Computed values

DFT (LDA) predicts that NaNCO (space group R-3) has a cell volume per atom of 16.3 Å³ per atom.

HSE06+BSE gives NaGeO6I (space group P312) (-1% biaxial strain in the (0001) plane) an EB of the lowest-lying direct exciton of 1.525 eV, a spectral position of the lowest-energy bright exciton of 4.297 eV and a real part of the complex refractive index at 589 nm with excitonic effects of 1.859.

DFT-PBEsol gives InS (space group Pnnm) (remark: doubtful: it relaxed to a cell whose proportions differ from the given one's by over 8%) a shear modulus (VRH average) of 20.98 GPa, a Young's modulus (Voigt–Reuss–Hill average) of 52.28 GPa, a ν (Hill average) of 0.246, a polycrystalline longitudinal sound velocity of 3.423 km/s, a vt (polycrystal) of 1.987 km/s and a Debye temperature from elastic wave velocities of 231.0 K.

DFT (LDA) gives YNiHgGe2 (space group I-4m2) ((001)-plane biaxial strain: +2.25%, cell clamped out of plane) a density of states within about 0.2 eV of the Fermi energy of 0.264 states/eV per atom, an E_strain of 12.16 meV per atom and an average in-plane stress (σxx + σyy)/2 (tensile > 0) of 4.700 GPa.

PET-MAD-S 1.6 (machine-learned potential) predicts that Hg5Se2Te3 (space group R3m) has a lowest optical-branch frequency at the BZ center (negative for an imaginary mode) of 10.35 cm-1.

As measured, InAs (F-43m) has a volume of 27.79 Å³/atom (diffraction). DFT-r2SCAN gives rock-salt InAs (space group Fm-3m) a cell volume per atom of 23.0 Å³ per atom.

DFT-HSE06 predicts that Hf2MoPd (space group Fm-3m) has a density of states within about 0.2 eV of the Fermi energy of 0.321 states/eV per atom and a Fermi-surface average of vF of 4.608 10⁵ m/s.

vdW-DF2 gives Ca2CrMoO8 (space group I-4m2) a conduction-band effective mass of 1.80 m₀.